Within r²SCAN+U+rVV10, orthorhombic MoBr$_{3}$ (Pmmn) is found to have a volume of 30 Å3/atom. When it is measured, the volume is 28.70 Å³/atom (298 K, diffraction).

monoclinic VLaO$_{4}$ (P2$_{1}$/c) was studied in revPBE, where its volume equals 15 Å3/atom. In the lab, VLaO4 (P21/c) shows a volume of 13.91 Å³/atom (diffraction).

Within PBEsol, cubic SrTiO3 (Pm-3m) is found to have a volume of 12 Å3/atom. In the lab, it shows a volume of 11.85 Å³/atom (diffraction).

perovskite ScPrO$_{3}$ was studied in revPBE, where its volume equals 14 Å3/atom. In the lab, ScPrO3 (Pnma) shows a volume of 13.01 Å³/atom (298 K, diffraction).

Within PBEsol, AlSb (F-43m) is found to have a volume of 29 Å3/atom. In experiments on it, the volume is 28.86 Å³/atom (diffraction).

monoclinic BiCsGeS$_{4}$ (P2$_{1}$/c) was studied in revPBE+D3, where its volume equals 28 Å3/atom. Measurements on it find a volume of 28.72 Å³/atom (153 K, diffraction).

Within RPBE, MgNb2O6 (Pbcn) is found to have a volume of 12 Å3/atom. In the lab, MgNb2O6 (Pbcn) shows a volume of 11.31 Å³/atom (diffraction).

spinel Cr$_{2}$ZnO$_{4}$ was studied in vdW-DF2, where its volume equals 11 Å3/atom. Measurements on it find a volume of 10.32 Å³/atom (298 K, diffraction).